DFT results

HSE06 hybrid DFT run on SrAuS2 (space group C2/m) finished: V/N = 25 Å³ per atom
HSE06 hybrid DFT run on Mg4Mn3S6Se (space group R3m) (remark: doubtful: two programs disagree under PBEsol) finished: calculated E_gap = 2.6 eV
PET-MAD-S 1.6 (machine-learned potential) run on Hf5ZrSe8 (space group P1), uniaxially strained by -1% along [001] finished: V/N = 22 Å³ per atom
revM11 run on rock salt CdS (space group Fm-3m) finished: calculated min. direct gap = 7.757 eV; vs experimental value: CdS (P63mc): band gap = 2.4 eV (295 K)
OFR2 run on TiNi3 (space group P63/mmc) finished: N(E) within ~0.2 eV of EF = 0.312 states/eV per atom
DFT (PBEsol) run on Li2O (space group Pnma), -0.75% uniaxial strain along [001] finished: V/N = 8 Å³ per atom; vs experimental value: unstrained Li2O (Fm-3m): volume = 8.18 Å³/atom (diffraction)
PET-MAD-S 1.6 (machine-learned potential) run on Pb2CdSnS4 (space group Imm2) finished: formation energy per atom = -0.6 eV atom⁻¹
HSE06 hybrid DFT run on CoAgSn6 (space group R-3) finished: V/N = 24 Å³ per atom
r2SCAN meta-GGA run on TaCu (space group Pm-3m) finished: V/N = 15 Å³ per atom
DFT (PBEsol) run on stannite-type Cu2HgSnTe4, uniaxially strained by +1.2% along [001] finished: E(ε) − E(0) = 0.428 meV/atom, σ (uniaxial, tension positive) = 0.410 GPa
DFT (PBEsol) run on ThRhAs (space group F-43m) finished: V/N = 22 Å³ per atom
LAK run on Ru9Pt (space group P-6m2), at 10 gigapascals finished: N(E) within ~0.2 eV of EF = 0.815 states/eV per atom